Computed values

1. beta-SrCN₂, 8 GPa: DFT-PBEsol electron band mass 0.56 mₑ
2. FePdPt₂ (space group P4/mmm, tetragonal), -0.75% [110] uniaxial strain: LAK DOS within ~0.2 eV of EF 0.560 states/eV per atom, largest atomic spin magnetic moment 3.569 μ_B
3. Ba4PCl5 (space group Immm): DFT-PBEsol formation energy per atom -2.25 eV atom⁻¹
4. CaGe (space group Cmcm, orthorhombic): DFT-r2SCAN mean atomic volume 24.6 Å^3/atom
5. H₃SBr (space group R3m, rhombohedral), +3% [1-100] uniaxial strain: PBEsol+D4 strain energy per atom 0.931 meV per atom, tension-positive uniaxial stress 0.721 GPa
6. ordered Zn₀.₅Hg₀.₅Se (space group P-4m2, tetragonal): DFT-HSE06 (remark: doubtful: it includes the strain energy of another functional's geometry) ΔH_mix relative to ZnSe (F-43m) and HgSe (F-43m) 15.64 meV per atom
7. HgHf2Ti (space group P4/mmm): mBEEF (remark: doubtful) DOS within ~0.2 eV of EF 0.944 states/eV per atom
8. GeF₄ (space group I-43m, cubic), 6 GPa: HSE06+D3 calculated Eg^dir 8.053 eV
9. ordered In₀.₂₅Al₀.₇₅Sb (space group P3m1, trigonal), +3% (11-20) biaxial strain: DFT (LDA) strain energy per atom 17.96 meV per atom, mean biaxial stress (tension positive) 3.139 GPa
10. Hf₃S₃Se₂Te (space group P3m1, trigonal), +0.75% (0001) biaxial strain: MS0 DOS within ~0.2 eV of EF 0.171 states/eV per atom
11. GeS₂ (space group P3₁21, trigonal), -0.75% (0001) biaxial strain: DFT-r2SCAN mean atomic volume 23.1 Å^3/atom [experiment: unstrained GeS2 (I-42d): volume 22.88 Å³/atom (diffraction)]
12. PbO₂ (space group C2/m, monoclinic), +3% [010] uniaxial strain: DFT-HSE06 (remark: doubtful) calculated Eg^dir 0.907 eV